DFT results

According to HSE06, tetragonal ScPd₂Au (P4/mmm) has a lowest optical phonon at the zone centre (negative if imaginary) of 120.4 cm⁻¹.
At the PET-MAD-S 1.6 (machine-learned potential) level, orthorhombic WMo₂Al (Ama2) shows a lowest optical phonon at the zone centre (negative if imaginary) of 122.5 cm⁻¹.
Measurements on BAs (F-43m) at ambient pressure find a thermal conductivity of 1160 W/(m K) (295 K, time-domain thermoreflectance) and a thermal conductivity of 1320 W/(m K) (295 K). Measurements on BAs (zincblende, F-43m) at ambient pressure find a thermal conductivity of 11.4 W/(cm K), or 1140 W/(m K). According to PBEsol, wurtzite BAs (P63mc) (at 8 GPa) has a lowest optical phonon at the zone centre (negative if imaginary) of 127.5 cm⁻¹, a mean electronic relative permittivity of 9.555, a mean lattice thermal conductivity at 300 K of 978.1 W/(m K), a lattice thermal conductivity across the c axis at 300 K of 1036 W/(m K), a lattice thermal conductivity along the c axis at 300 K of 862.2 W/(m K) and a mean lattice thermal conductivity at 300 K with a single isotope of each element of 1103 W/(m K).
At the HSE06 level, cubic NbWV₄ (F4̄3m) (lattice fixed to that of MnWV₄) shows a lowest optical phonon at the zone centre (negative if imaginary) of 180.5 cm⁻¹.
According to r2SCAN, Al3GaC2O2 (Fmm2) (-1.6% uniaxial strain along [010]) has a lowest optical phonon at the zone centre (negative if imaginary) of 173.7 cm⁻¹, a mean electronic relative permittivity of 5.176 and a long-wavelength refractive index (mean over directions) of 2.275.
At the rVV10 level, triclinic WTeCl₄ (P1̄) shows a lowest optical phonon at the zone centre (negative if imaginary) of 33.05 cm⁻¹.
At the PET-MAD-S 1.6 (machine-learned potential) level, trigonal Zn₂Hg₄Se₅Te (P3m1) (ε_biax = +3% in the (101̄0) plane) shows a lowest optical phonon at the zone centre (negative if imaginary) of 17.75 cm⁻¹.
At the PBEsol level, tetragonal ZrTiNi₂Ge₄ (P4mm) (at 15 GPa) shows a lowest optical phonon at the zone centre (negative if imaginary) of 113.9 cm⁻¹.